{"formula": "tetragonal U2SbN2", "sg": "No. 139", "xc": "HISS", "net magnetization [μB per atom]": 0.65}
{"formula": "CsTiTeSe", "sg": "Cc", "xc": "SCAN+rVV10", "net magnetization [μB per atom]": 0.25}
{"formula": "rhombohedral CuRuSr2O6", "sg": "No. 146", "xc": "optB88-vdW", "net magnetization [μB per atom]": 0.10}
{"formula": "tetragonal FeRe4Si3", "sg": "No. 140", "xc": "revTPSS", "net magnetization [μB per atom]": 0.21}
{"formula": "RuFeIrSi", "sg": "F-43m", "case": "(110) surface, 4.2 Å film", "xc": "r2SCAN", "net magnetization [μB per atom]": 1.12}
{"formula": "tetragonal PdCo4Fe5", "sg": "No. 83", "case": "(101) surface plane, 10.4 Å film", "xc": "r2SCAN", "net magnetization [μB per atom]": 2.31}
{"formula": "tetragonal Al3Fe4", "sg": "No. 139", "xc": "rev-vdW-DF2", "net magnetization [μB per atom]": 1.17}
{"formula": "monoclinic GdO2", "sg": "No. 12", "case": "(010) surface plane, 7.8 Å film", "xc": "HISS", "net magnetization [μB per atom]": 2.33}
{"formula": "hexagonal NiPtCo4", "sg": "No. 191", "case": "(11-20) surface plane, 6.0 Å film", "xc": "r2SCAN", "net magnetization [μB per atom]": 1.49}
{"formula": "C1b SnPtMn", "lab value": "saturation moment per atom = 1.14 μB (C1b)", "xc": "optB88-vdW", "net magnetization [μB per atom]": 1.21}
{"formula": "monoclinic NpSeO5", "sg": "No. 11", "xc": "PBEsol+U+D4", "net magnetization [μB per atom]": 0.14}
{"formula": "tetragonal Ni3CoFe", "sg": "No. 107", "xc": "PBEsol", "net magnetization [μB per atom]": 1.18}
{"formula": "cubic perovskite MnRbF3", "xc": "DD-RSH-CAM", "remark": "not the ground state", "net magnetization [μB per atom]": 1.00}
{"formula": "MoFe2Pt3", "sg": "P4/mmm", "xc": "r2SCAN-L", "net magnetization [μB per atom]": 1.13}
{"formula": "hexagonal Fe6SiGe2", "sg": "No. 189", "case": "(10-10) surface plane, 11.2 Å film", "xc": "HSEsol", "net magnetization [μB per atom]": 1.69}
{"formula": "hexagonal Fe2Ge", "sg": "No. 189", "case": "(10-10) surface plane, 5.7 Å film", "xc": "r2SCAN", "net magnetization [μB per atom]": 1.81}
{"formula": "monoclinic Al5GaMn4", "sg": "No. 12", "case": "(100) surface plane, 17.7 Å film", "xc": "AM05", "net magnetization [μB per atom]": 1.00}
{"formula": "tetragonal Au2PdCr", "sg": "No. 123", "xc": "HSE06", "net magnetization [μB per atom]": 1.10}
{"formula": "IrMnCrSi", "case": "(110)-oriented film, about 8 Å thick, with Nb for the outermost Cr", "xc": "r2SCAN", "remark": "doubtful", "net magnetization [μB per atom]": 0.40}
{"formula": "orthorhombic Ir5VNb2", "sg": "No. 38", "xc": "PBEsol+SOC", "net magnetization [μB per atom]": 0.09}
{"formula": "Fe2Co3", "sg": "R-3m", "case": "(0001) surface, 4.0 Å film", "xc": "WC", "net magnetization [μB per atom]": 2.19}
{"formula": "dittmarite-type KH2MnPO5", "xc": "mTASK", "remark": "not the ground state", "net magnetization [μB per atom]": 0.50}
{"formula": "rhombohedral Co3Ti", "sg": "No. 166", "case": "(0001) surface plane, 6.1 Å film", "xc": "BEEF-vdW", "remark": "doubtful", "net magnetization [μB per atom]": 0.73}
{"formula": "Co4Cu", "case": "(110) film, about 12 Å thick ({210} on the underlying cubic axes), with Ru for the outermost Co", "xc": "r2SCAN", "net magnetization [μB per atom]": 1.52}
{"formula": "tetragonal MnSmSi", "sg": "No. 129", "xc": "PBEsol+SOC", "net magnetization [μB per atom]": 2.59}
{"formula": "rhombohedral TiYO3", "sg": "No. 161", "lab value": "TiYO3 (orthorhombic GdFeO3-type perovskite, Pnma): saturation moment per atom = 0.16 μB (single crystal, magnetometry)", "xc": "MS1", "net magnetization [μB per atom]": 0.20}
{"formula": "orthorhombic CrZr2N3", "sg": "No. 71", "case": "(010) surface plane, 4.5 Å film", "xc": "HISS", "net magnetization [μB per atom]": 0.53}
{"formula": "tetragonal ZnNiTi4", "sg": "No. 123", "case": "(110) surface plane, 6.3 Å film", "xc": "LDA", "net magnetization [μB per atom]": 0.33}
{"formula": "Hf6TiMnPd4", "sg": "I4mm", "xc": "SOGGA", "remark": "not the ground state", "net magnetization [μB per atom]": 0.22}
{"formula": "Fe2Ru2V3", "case": "(0001)-oriented film, about 12 Å thick (on the ordered crystal's own axes), with Cu for the outermost Fe", "xc": "GAM", "remark": "doubtful", "net magnetization [μB per atom]": 0.09}
{"formula": "monoclinic SnEuF7", "sg": "No. 4", "xc": "PBEsol", "net magnetization [μB per atom]": 0.67}
{"formula": "orthorhombic VTi3O8", "sg": "No. 71", "case": "(010) surface plane, 9.7 Å film", "xc": "PBEsol", "net magnetization [μB per atom]": 0.08}